Calculated properties

Al3As2Sb(010) surface (space group Imm2), 6.3 Å film by PW91 (remark: doubtful: it includes the strain energy of another functional's geometry) → surface energy 0.73 J/m²
tungsten phosphide (space group P-6m2) by GGA-PBEsol → volume 14.3 Å³ per atom; vs experiment: WP (Pnma): volume 14.39 Å³/atom (diffraction)
MnCoPd2(110) surface (space group Pmmm), 8.9 Å film by r²SCAN → magnetic moment 1.73 μB per atom
BaSi6N8 (space group Imm2) by HSE06@PBE → computed widest gap near the Fermi level 4.568 eV, computed gap between filled and empty levels 4.568 eV
InScAl2O6 (space group P21/c) by r²SCAN → computed smallest direct gap 3.276 eV
WGeSi (space group Fmm2), neutral Si on the Ge site (next to 1 Ge, 4 Si and 5 W), 27-atom cell, from the pure elements by PET-OMat-S (machine-learned potential) → formation energy -0.64 eV
SnGe2SeTe2(11-20) surface (space group P3m1), 8.4 Å film by r²SCAN → electron affinity 4.05 eV
Sn3SSe5 (space group P31m) by r²SCAN+D3(BJ) → lattice constant a 6.577 Å, lattice constant c 6.189 Å, density 5.608 g/cm³, mean distance to the nearest neighbour 2.655 Å, mean spacing of the layers 6.189 Å
CoNiSi2 (space group P21) by r²SCAN → density of states within about 0.4 eV of the Fermi level 0.356 states/eV per atom
TiSiO4 (space group I41md) by r²SCAN → volume 9.1 Å³ per atom
Fe2AsI(11-20) surface (space group P-6m2), 7.5 Å film by GGA-PBEsol → magnetic moment 1.29 μB per atom
diamond (carbon), (110) facet, 5.0 Å film, hydrogen-capped by GGA-PBEsol → ionization energy 3.49 eV
HfZrTi2O8 (space group Imm2), Pd at the Ti position (site 2 of 2), 1 in 6 by GGA-PBEsol → computed widest gap near the Fermi level 0.857 eV, computed gap between filled and empty levels 0.857 eV
lanthanum yttrium oxide(11-20) surface (space group P3m1), 3.8 Å film by HSE06@PBE → ionization energy 5.54 eV
E-phase TiNiSi(100) surface, 9.2 Å film by LDA (remark: doubtful: it includes the strain energy of another functional's geometry) → surface energy 3.08 J/m²
ZrTiSi4(110) surface (space group F222), 6.4 Å film by PET-OMAD-S (machine-learned potential) → surface energy 2.13 J/m²